First-principles data

According to DFT-PBE, rhombohedral RbAgCd4As2 (#166) has a V/N of 28 Å³ per atom.
At the r2SCAN+D4 level, Li5I2Br3 (C2/m) shows a V/N of 23 Å³ per atom.
At the DFT-r2SCAN level, monoclinic Li3Sc(BO3)2 (#14) shows a V/N of 10 Å³ per atom. Measurements on it find a volume of 9.69 Å³/atom (293 K, diffraction).
At the DFT-r2SCAN level, ThMg2 (Fd-3m) shows a V/N of 26 Å³ per atom. In experiments on it, the volume is 26.23 Å³/atom (diffraction).
According to DFT-r2SCAN, Ag2O (I41/amd) has a V/N of 15 Å³ per atom. Experimentally, Ag2O (Pn-3m) has a volume of 17.50 Å³/atom (diffraction).
According to DFT-r2SCAN, orthorhombic K2CuP (#63) has a V/N of 26 Å³ per atom.
At the DFT-r2SCAN level, cubic Li2Te (#227) shows a V/N of 26 Å³ per atom. Experimentally, Li2Te (Fm-3m) has a volume of 22.93 Å³/atom (diffraction).
At the DFT-r2SCAN level, Ni4BeB4 (C2/m) shows a V/N of 8 Å³ per atom.
At the DFT-r2SCAN level, hexagonal Al3BC3 (#194) shows a V/N of 11 Å³ per atom.
According to r2SCAN+rVV10, cubic Na2HgBi (#225) has a V/N of 26 Å³ per atom.
At the DFT-r2SCAN level, hexagonal SrPtC3 (#191) shows a V/N of 15 Å³ per atom.
At the r2SCAN+rVV10 level, orthorhombic RbCuSc2Se4 (#63) shows a V/N of 23 Å³ per atom.